monoclinic Si2GeSn(010) (Cm, monoclinic), 10.3 Å thick layer by PBEsol -> WF 4.4 eV
AuGa2 (Fm-3m), (110) surface, 11.0 Å film by PBE+D3 -> WF 4.5 eV
marcasite iron ditelluride(001), 3.9 Å thick layer by vdW-DF-cx (remark: doubtful) -> WF 4.6 eV
Pd3P (Pnma), (010) surface, 7.4 Å film by PBE -> WF 4.6 eV
rhombohedral dititanium carbide (Ti2C) (R-3m, rhombohedral), (11-20) face, 7.6 Å thick layer by PBE -> WF 3.1 eV
BaHfSbBi (R3m), (11-20) surface, 6.6 Å film by optB88-vdW -> WF 3.6 eV
nickel disilicide (NiSi2), (111) surface slab, approximately 9 Å thick, with Cu on the outermost Si sites by PBE -> WF 4.2 eV
hexagonal molybdenum monophosphide(11-20), 9.6 Å thick layer by PBEsol -> WF 4.6 eV
rocksalt zirconium(III) nitride(001), 9.1 Å thick layer by r2SCAN -> WF 1.9 eV [expt.: ZrN (Fm-3m): work function = 3.9 eV]
TaSe2 (P63/mmc), sheet, 3 layers by PBE -> WF 5.5 eV [expt.: TaSe2 (P63/mmc): work function = 5.5 eV (film, 4 layers, in-situ ultraviolet photoemission)]
orthorhombic HfPdSi(010) (Pnma, orthorhombic), 3.8 Å thick layer by PBEsol -> WF 4.6 eV
hexagonal WSiC2(11-20) (P6_3mc, hexagonal), 4.6 Å thick layer by PBEsol -> WF 4.7 eV